Computed values

Within TASK, Ge2Si (I41/amd) (+1% biaxial strain in the (110) plane) is found to have a calculated E_gap of 0.92 eV.

Cd2ZrN2 (P-3m1) was studied in HSE06, where its calculated E_gap equals 0.00 eV.

Within rev-vdW-DF2, CoNiAl2 (Cm) (on the lattice of PtNiAl2) is found to have a calculated E_gap of 0.00 eV.

Mg3Cd3Se2Te4 (P3m1) (-1% biaxial strain in the (0001) plane) was studied in HSE06, where its calculated E_gap equals 1.70 eV.

InN (F-43m) (+2.4% uniaxial strain along [111], other dimensions held) was studied in HSE06, where its calculated E_gap equals 0.35 eV. When unstrained InN (zincblende, F-43m) is measured, the band gap is 0.61 eV (direct).

Within HSE06, KLaPbF6 (P3) is found to have a calculated E_gap of 6.56 eV.

Within HSE06, ScGaAlN3 (P3m1) (-1.5% biaxial strain in the (0001) plane) is found to have a calculated E_gap of 2.49 eV.

L10 TaIr (+1% uniaxial strain along [100]) was studied in LDA, where its calculated E_gap equals 0.00 eV.

Hf5Ag (P4/mmm) was studied in PBEsol, where its calculated E_gap equals 0.00 eV.

Within HSE06, CoNiCuAl3 (P3m1) (-0.8% biaxial strain in the (11-20) plane) is found to have a calculated E_gap of 0.00 eV.

Ta3Rh5 (Cmmm) (-1.6% biaxial strain in the (001) plane) was studied in optB88-vdW, where its calculated E_gap equals 0.00 eV.

Within evGW@r2SCAN, In2GaAl2P5 (I-4m2) is found to have a calculated E_gap of 2.20 eV.

Within HSEsol, B2NP (P3m1) (+1% biaxial strain in the (10-10) plane) is found to have a calculated E_gap of 0.82 eV.

ScMnPt2 (I4/mmm) (on the lattice of TiMnPt2) was studied in HSE06, where its calculated E_gap equals 0.00 eV.

ordered Mg0.25Zn0.75S0.5Te0.5 (R3m) was studied in PBEsol, where its calculated E_gap equals 0.38 eV.

Within HSE06, KLiCdSe2 (I-4m2) (on the lattice of KLiMgSe2) is found to have a calculated E_gap of 2.39 eV.

In5GaP5As (P3m1) (+2% biaxial strain in the (11-20) plane, other dimensions held) was studied in PBEsol+D3(BJ), where its calculated E_gap equals 0.00 eV.

ordered Sc0.25In0.25Al0.5N (P2/m) (+1% biaxial strain in the (001) plane) was studied in M06, where its calculated E_gap equals 3.82 eV.

Within HSE06, Cs2PoI6 (I4/m) (+1.5% biaxial strain in the (001) plane) is found to have a calculated E_gap of 2.02 eV.

ScTaN2O (Fmm2) was studied in LDA, where its calculated E_gap equals 0.92 eV.

LaSe2 (Immm) (+2.25% biaxial strain in the (010) plane, other dimensions held) was studied in vdW-DF3-opt2, where its calculated E_gap equals 0.83 eV. In the lab, LaSe2 (P21/c) shows a band gap of 1.06 eV (film, optical transmission).

Co4Si (I4/m) was studied in PBEsol, where its calculated E_gap equals 0.00 eV.

Within HSE12s, ordered In0.5Al1.5NAs (P3m1) (+2.4% shear strain between [1-100] and [11-20]) is found to have a calculated E_gap of 0.00 eV.

KGaSe2 (I-42d) was studied in HSE06, where its calculated E_gap equals 2.75 eV.

Within r2SCAN+D3(BJ), Al2Sn2Si2O11 (P-1) is found to have a calculated E_gap of 2.56 eV.

Within HSE06, LaLu2Ga2 (Fmmm) is found to have a calculated E_gap of 0.00 eV.

Within HSE06+D3(BJ), FeS (P4/nmm) (-1% uniaxial strain along [100]) is found to have a calculated E_gap of 0.00 eV. In experiments on FeS (P-62c), the band gap is 0.1 eV (p-type).

Within HSE06, RbK2ScBr6 (R3) is found to have a calculated E_gap of 4.94 eV.

MnTiF6 (Fm-3m) was studied in PBEsol+U, where its calculated E_gap equals 2.77 eV.

Ti3VC2Ge2 (P3m1) was studied in r2SCAN+rVV10, where its calculated E_gap equals 0.00 eV.

HfSi4C5 (Cm) was studied in HSE06, where its calculated E_gap equals 0.00 eV.

Within r²SCAN, V4CrFe (P4/mmm) is found to have a calculated E_gap of 0.00 eV.